Computed values

ZrCo6Ge3Si3 (P-6m2)
functional: PBE
calculated band gap: 0.00 eV

Ba2TiMoO6 (P4/mmm), -1% biaxial strain parallel to (001)
functional: PBE
strain normal to the (001) plane: 0.811 %

NbTiAlC (P3m1)
functional: LAK
remark: doubtful: it includes the strain energy of another functional's geometry
formation energy: -0.65 eV/atom

BaHfInSi2 (Cmmm)
functional: PBEsol
remark: doubtful: it includes the strain energy of another functional's geometry
formation energy: -0.34 eV/atom

SnO2 (I4/m)
functional: HSE06@PBE
calculated smallest direct gap: 3.392 eV
measured: SnO2 (P42/mnm): band gap 3.5 eV (n-type electrode)

CsS2O6 (Fd-3m)
functional: LDA
density of states within about 0.4 eV of the Fermi level: 0.056 states/eV per atom

MoFe2B4 (Immm)
functional: PBEsol
volume: 8.1 Å³/atom
measured: volume 8.47 Å³/atom (diffraction)

murashkoite (FeP), +3.38% [010]/[001] shear strain
functional: PET-OMat-S (machine-learned potential)
energy relative to the unstrained cell: 6.273 meV/atom
shear stress: 5.189 GPa

GeS2 (P4_2/nmc), -1.5% biaxial strain parallel to (001)
functional: PET-MAD-S 1.6+D3(BJ) (machine-learned potential)
energy relative to the unstrained cell: 4.054 meV/atom
mean in-plane stress, positive in tension: -1.981 GPa

wurtzite LiF (P6_3mc)
functional: PBEsol
formation energy: -2.93 eV/atom
measured: LiF (Fm-3m): formation enthalpy -613.4 kJ/mol, or -3.179 eV/atom (298 K)

WMo3S8 (Pmm2)
functional: vdW-DF-C09
remark: doubtful: it includes the strain energy of another functional's geometry
formation energy: -1.26 eV/atom

InTi2S4I (P4/mmm)
functional: PBEsol
density: 3.726 g/cm³
mean distance to the nearest neighbour: 2.460 Å
lattice constant a: 4.544 Å
lattice constant c: 10.05 Å
mean distance from the In site to its 8 nearest neighbours: 2.845 Å

TiZrTe4 (P2/m), +2.4% uniaxial strain along [010]
functional: rev-vdW-DF2
density of states within about 0.2 eV of the Fermi level: 0.388 states/eV per atom
energy relative to the unstrained cell: 3.067 meV/atom
uniaxial stress, positive in tension: 1.462 GPa

Mn3CuF8 (P2/m)
functional: PBEsol
magnetic moment: 0.33 μB/atom

ordered Ba0.5Sr0.5Mg2Bi2 (P-3m1), [1-100] axis strained by +2.4%, remaining dimensions unchanged
functional: HSE06@PBE
calculated smallest direct gap: 0.859 eV

HfZr2N3 (Cm)
functional: optB86b-vdW
calculated band gap: 0.00 eV

MgCu2O4 (Fd-3m)
functional: PBE
volume: 10.7 Å³/atom

Ti2Co2NiSi4 (P3m1), +1.5% biaxial strain parallel to (11-20)
functional: PBEsol
calculated band gap: 0.00 eV

Sb (Pm-3m), initialized in Pm-3m symmetry
functional: PBE+D3(BJ)
bulk modulus: 64 GPa
measured: Sb (R-3m): bulk modulus 38.3 GPa (298 K, isothermal)

ordered Ga0.5Sc0.5N (P3m1), keeping the GaAlN2 lattice
functional: r2SCAN
calculated band gap: 3.59 eV

SiC (Imm2)
functional: RPBE
calculated band gap: 0.34 eV
measured: SiC (4H, P63mc): band gap 3.2 eV (298 K)

Mg4PdO6 (R-3c)
functional: r2SCAN
volume: 10.8 Å³/atom

ordered Sn0.25Ge0.75O2 (C2/m), +1% biaxial strain parallel to (001)
functional: PBE0@PBE
calculated band gap: 3.16 eV

TiSiO4 (Cmmm)
functional: WC
remark: without LO-TO splitting
highest zone-center phonon: 848 cm-1